DFT results

## orthorhombic CrVO4 (Cmcm), -0.5% uniaxial strain along [001]
PBE results
lattice constant a: 5.591 Å
lattice constant b: 8.362 Å
lattice constant c: 6.073 Å
density: 3.905 g/cm³
mean distance to the nearest neighbour: 1.764 Å
shortest distance from O to its first shell of neighbours: 1.669 Å
measured: CrVO4 (Cmcm): a = 5.568, b = 8.208, c = 5.977 Å (diffraction, on the paper's own axes)

## ZrNiCu (P$\bar{6}$2m), ε_[1$\bar{1}$00] = -0.75%, uniaxial
PBE results
lattice constant a: 6.725 Å
lattice constant c: 3.457 Å
density: 7.821 g/cm³
mean distance to the nearest neighbour: 2.545 Å
shortest distance from Zr to its first shell of neighbours: 2.684 Å
longest distance from Zr to its first shell of neighbours: 2.939 Å

## HfSnO4 (Cmmm), +1.6% biaxial strain in the (010) plane
PBEsol results
lattice constant a: 6.882 Å
lattice constant b: 6.791 Å
lattice constant c: 3.246 Å
density: 7.907 g/cm³
mean distance to the nearest neighbour: 2.086 Å
shortest distance from Sn to its first shell of neighbours: 2.091 Å

## ordered AlSb$_{0.75}$P$_{0.25}$ (P$\bar{4}$3m)
PBEsol results
lattice constant a: 5.989 Å
density: 3.898 g/cm³
mean distance to the nearest neighbour: 2.518 Å
shortest distance from Al to its first shell of neighbours: 2.439 Å
longest distance from Al to its first shell of neighbours: 2.649 Å

## KBiHf$_2$O$_6$ (Pmm2), at 2.5 GPa
PBEsol results
lattice constant a: 4.060 Å
lattice constant b: 8.249 Å
lattice constant c: 4.136 Å
density: 8.406 g/cm³
mean distance to the nearest neighbour: 2.135 Å
shortest distance from K to its first shell of neighbours: 2.836 Å

## ScB$_5$P$_6$ (P$\bar{6}$2m), at 2 GPa
PBE+D3(BJ) results
lattice constant a: 5.873 Å
lattice constant c: 6.126 Å
density: 2.585 g/cm³
mean distance to the nearest neighbour: 1.920 Å
mean distance from the Sc site to its 3 nearest neighbours: 2.342 Å

## Ti$_4$CrMoN$_6$ (C2/m)
PBEsol results
lattice constant a: 5.143 Å
lattice constant b: 8.910 Å
lattice constant c: 5.138 Å
density: 6.344 g/cm³
mean distance to the nearest neighbour: 2.069 Å
β of the conventional cell: 109.7 °

## Y$_3$In$_5$N$_8$ (Cmm2), ε$_{biax}$ = +1.2% in the (001) plane
LDA results
lattice constant a: 6.726 Å
lattice constant b: 9.572 Å
lattice constant c: 6.497 Å
density: 7.565 g/cm³
mean distance to the nearest neighbour: 2.313 Å
shortest distance from N to its first shell of neighbours: 2.257 Å

## W$_2$CrMoO$_{12}$ (Imm2), at 16 GPa
PBEsol results
lattice constant a: 7.221 Å
lattice constant b: 7.238 Å
lattice constant c: 7.597 Å
density: 5.918 g/cm³
mean distance to the nearest neighbour: 1.754 Å
shortest distance from Mo to its first shell of neighbours: 1.735 Å

## Ta$_3$NbAs$_3$P (C2), ε$_{biax}$ = +2.4% in the (001) plane
PBE results
lattice constant a: 4.979 Å
lattice constant b: 11.93 Å
lattice constant c: 4.813 Å
density: 10.35 g/cm³
mean distance to the nearest neighbour: 2.594 Å
shortest distance from As to its first shell of neighbours: 2.603 Å

## Ni$_3$Au$_3$Sn$_2$ (Pm)
r2SCAN results
remark: doubtful
lattice constant a: 5.344 Å

## Sb$_2$AsPO$_{10}$ (C2), ε_[001] = -0.75%, uniaxial
PBE results
lattice constant a: 6.857 Å
lattice constant b: 8.482 Å
lattice constant c: 7.135 Å
density: 4.510 g/cm³
mean distance to the nearest neighbour: 1.721 Å
shortest distance from P to its first shell of neighbours: 1.553 Å

## Ni2ZnGe (Fm-3m)
PBEsol results
lattice constant a: 5.723 Å
density: 9.049 g/cm³
mean distance to the nearest neighbour: 2.478 Å

## PdCuAl$_4$ (P4/mmm)
PBE results
lattice constant a: 4.195 Å
lattice constant c: 5.797 Å
density: 4.523 g/cm³
mean distance to the nearest neighbour: 2.536 Å

## TiMo$_2$ (Fmmm), ε$_{biax}$ = +1% in the (010) plane
PBEsol results
lattice constant a: 3.149 Å
lattice constant b: 4.471 Å
lattice constant c: 13.25 Å
density: 8.537 g/cm³
mean distance to the nearest neighbour: 2.698 Å
shortest distance from Ti to its first shell of neighbours: 2.727 Å

## ordered Ge$_{1.5}$Si$_{1.5}$N$_4$ (R$\bar{3}$m)
PBEsol results
lattice constant a: 5.633 Å
lattice constant c: 13.88 Å
density: 5.412 g/cm³
mean distance to the nearest neighbour: 1.884 Å

## Ga$_2$AlN$_2$As (P3m1)
PBEsol results
lattice constant a: 3.349 Å
lattice constant c: 8.733 Å
density: 5.273 g/cm³
mean distance to the nearest neighbour: 2.010 Å
shortest distance from N to its first shell of neighbours: 1.905 Å
longest distance from N to its first shell of neighbours: 2.016 Å

## Ba2InVO6 (P-3m1)
PBE+U results
lattice constant a: 5.860 Å
lattice constant c: 14.48 Å

## Sc$_2$Pd$_3$Al$_3$ (P$\bar{4}$m2), ε$_{biax}$ = +0.75% in the (001) plane
PBEsol results
lattice constant a: 3.944 Å
lattice constant c: 8.346 Å
density: 6.270 g/cm³
mean distance to the nearest neighbour: 2.789 Å
shortest distance from Sc to its first shell of neighbours: 2.789 Å
longest distance from Sc to its first shell of neighbours: 2.908 Å

## β-Hg2MoO4 (P21/c), +0.8% uniaxial strain along [001]
r2SCAN+D3(BJ) results
lattice constant a: 5.148 Å
lattice constant b: 8.950 Å
lattice constant c: 10.92 Å
density: 7.549 g/cm³
mean distance to the nearest neighbour: 1.891 Å
shortest distance from Hg to its first shell of neighbours: 2.174 Å
measured: Hg2MoO4 (P21/c): a = 5.113, b = 9.018, c = 10.86 Å (diffraction, on the paper's own axes)

## rock-salt YSe (Fm$\bar{3}$m), at 1 GPa
PBEsol results
lattice constant a: 5.671 Å
density: 6.115 g/cm³
mean distance to the nearest neighbour: 2.835 Å
shortest distance from Y to its first shell of neighbours: 2.835 Å
longest distance from Y to its first shell of neighbours: 2.835 Å
change in volume: -1.113 %
measured: YSe (Fm-3m) at ambient pressure: a = 5.75 Å (diffraction)

## CuMgSe$_2$ (R3m), ε_[0001] = -2%, uniaxial
PBEsol results
lattice constant a: 4.014 Å
lattice constant c: 19.52 Å
density: 4.496 g/cm³
mean distance to the nearest neighbour: 2.416 Å
shortest distance from Cu to its first shell of neighbours: 2.382 Å
longest distance from Cu to its first shell of neighbours: 2.393 Å

## ordered Mg$_{0.5}$Cd$_{0.5}$Te (P3m1)
PBEsol results
lattice constant a: 4.576 Å
lattice constant c: 7.463 Å
density: 4.810 g/cm³
mean distance to the nearest neighbour: 2.796 Å
shortest distance from Te to its first shell of neighbours: 2.786 Å
longest distance from Te to its first shell of neighbours: 2.815 Å

## RbKH4N2 (Pm), +1.5% uniaxial strain along [100]
LDA results
lattice constant a: 4.622 Å
lattice constant b: 3.669 Å
lattice constant c: 6.079 Å
density: 2.551 g/cm³
mean distance to the nearest neighbour: 1.469 Å
shortest distance from K to its first shell of neighbours: 2.776 Å

## alpha-Si3N4 (P31c), at 1.5 GPa
PBE results
lattice constant a: 7.796 Å
lattice constant c: 5.651 Å
density: 3.133 g/cm³
mean distance to the nearest neighbour: 1.737 Å
shortest distance from Si to another atom: 1.731 Å
measured: Si3N4 (α, P31c) at ambient pressure: a = 7.752, c = 5.62 Å (wool, X-ray diffraction), density = 3.2 g/cm³ (ceramic, hot pressed)

## CsCl-type GdCu, at 4 GPa
PBE results
lattice constant a: 3.449 Å
density: 8.937 g/cm³
mean distance to the nearest neighbour: 2.987 Å
mean distance from the Cu site to its 8 nearest neighbours: 2.987 Å
measured: GdCu (CsCl type, Pm-3m) at ambient pressure: a = 3.501 Å (298 K)

## PbGeCO$_6$ (P2), at 7.5 GPa
PBE results
lattice constant a: 4.562 Å
lattice constant b: 5.588 Å
lattice constant c: 5.004 Å
density: 5.590 g/cm³
mean distance to the nearest neighbour: 1.580 Å
shortest distance from C to its first shell of neighbours: 1.382 Å

## ordered Hf$_{0.75}$Zr$_{0.25}$O$_2$ (Amm2)
PBE results
lattice constant a: 3.598 Å
lattice constant b: 7.193 Å
lattice constant c: 10.48 Å
density: 9.239 g/cm³
mean distance to the nearest neighbour: 2.066 Å
shortest distance from Hf to its first shell of neighbours: 2.062 Å

## NaLiCu2Se2 (Immm), +2% biaxial strain in the (001) plane
PBEsol results
lattice constant a: 5.590 Å
lattice constant b: 10.32 Å
lattice constant c: 10.61 Å
density: 3.420 g/cm³
mean distance to the nearest neighbour: 2.405 Å
shortest distance from Cu to its first shell of neighbours: 2.242 Å

## ordered Si$_{0.5}$Ge$_{0.5}$ (P3m1), ε$_{biax}$ = -1.5% in the (11$\bar{2}$0) plane
PBEsol results
lattice constant a: 3.897 Å
lattice constant c: 18.92 Å
density: 3.987 g/cm³
mean distance to the nearest neighbour: 2.361 Å
shortest distance from Si to its first shell of neighbours: 2.321 Å
longest distance from Si to its first shell of neighbours: 2.398 Å

## AlBAs$_2$ (I2$_1$2$_1$2$_1$), ε_[001] = -1%, uniaxial
r2SCAN results
lattice constant a: 5.264 Å
lattice constant b: 5.373 Å
lattice constant c: 20.25 Å
density: 4.353 g/cm³
mean distance to the nearest neighbour: 2.199 Å
shortest distance from As to its first shell of neighbours: 2.121 Å

## GeSi$_2$N$_4$ (Pm)
PBEsol results
lattice constant a: 7.741 Å
lattice constant b: 2.967 Å
lattice constant c: 7.770 Å
density: 3.958 g/cm³
mean distance to the nearest neighbour: 1.749 Å
β of the conventional cell: 119.7 °